Computed values

We ran r²SCAN on CaCdSe2 (P3m1) and found that its mean atomic volume is 28 Å³/atom. We ran r²SCAN on Al2B2Mn2Mo2Zn (Cmmm) and found that its mean atomic volume is 12 Å³/atom. We ran r²SCAN on Co2CuInMnSi (R3m) and found that its mean atomic volume is 13 Å³/atom. We ran r²SCAN on Ag2Nb2S5 (Pnma) and found that its mean atomic volume is 19 Å³/atom. When Ga2O3Sn (P2/m) is calculated with r²SCAN+rVV10, the mean atomic volume is 14 Å³/atom. When Lu3O4 (Pnma) is calculated with r²SCAN, the mean atomic volume is 13 Å³/atom. When manganosite (MnO) is calculated with r²SCAN+U, the mean atomic volume is 11 Å³/atom. In experiments on MnO (Fm-3m), the volume is 10.97 Å³/atom (diffraction). When V3Sb4 (C2/m) is calculated with r²SCAN+rVV10, the mean atomic volume is 21 Å³/atom. We ran r²SCAN on Ba5Ir4Ni4O24Rb3 (P-6m2) and found that its mean atomic volume is 14 Å³/atom. When CN3P (C2) is calculated with r²SCAN+rVV10, the mean atomic volume is 11 Å³/atom. We ran r²SCAN on Cu5SSi2 (I4/mmm) and found that its mean atomic volume is 14 Å³/atom. We ran r²SCAN+rVV10 on CuH9In4O12 (P1) and found that its mean atomic volume is 9 Å³/atom. We ran r²SCAN on Li2Sb2Te2Ti3 (P-3m1) and found that its mean atomic volume is 23 Å³/atom. We ran r²SCAN+rVV10 on Tm4LuOsTe4 (P-1) and found that its mean atomic volume is 28 Å³/atom. We ran r²SCAN+rVV10 on BiO6Y3 (P1) and found that its mean atomic volume is 15 Å³/atom. We ran r²SCAN on CrGa4Ge (C2/m) and found that its mean atomic volume is 18 Å³/atom. When CaZn3S4 (P63/mmc) is calculated with r²SCAN, the mean atomic volume is 18 Å³/atom. When FeCmO3 (R3c) is calculated with r²SCAN+U, the mean atomic volume is 12 Å³/atom. When B2MgO6Ti (P-31c) is calculated with r²SCAN+U, the mean atomic volume is 9 Å³/atom. We ran r²SCAN on C5ScTa3Zr (I4mm) and found that its mean atomic volume is 12 Å³/atom. When Mg3Se5Ti (P2_1/m) is calculated with r²SCAN+rVV10, the mean atomic volume is 21 Å³/atom. We ran r²SCAN+rVV10 on O6TiZr2 (P2/c) and found that its mean atomic volume is 11 Å³/atom. We ran r²SCAN+rVV10 on CrGaMoTe4 (P2_1/m) and found that its mean atomic volume is 26 Å³/atom. When Al2FeNiS5 (Cm) is calculated with r²SCAN+rVV10, the mean atomic volume is 17 Å³/atom.